According to MACE-MPA-0 (machine-learned potential), NiZrGe2 in P4/nmm, #129 (remark: without LO-TO splitting) has a highest phonon wavenumber at q = 0 (without LO–TO splitting) of 259 cm^-1. According to r²SCAN, Ag2LaCd in R-3m, #166 (remark: without LO-TO splitting) has a highest phonon wavenumber at q = 0 (without LO–TO splitting) of 134 cm^-1. In the lab, GaAgO2 (R-3m) shows a highest zone-centre phonon of 674 cm⁻¹ (3-layer polytype, powder, Raman). According to PET-OMAD-S+D3(BJ) (machine-learned potential), delafossite GaAgO2 in R-3m, #166 (remark: without LO-TO splitting) has a highest phonon wavenumber at q = 0 (without LO–TO splitting) of 659 cm^-1. According to GGA-PBEsol, Sc2Si2O7 in P21/c (remark: without LO-TO splitting) has a highest phonon wavenumber at q = 0 (without LO–TO splitting) of 1179 cm^-1.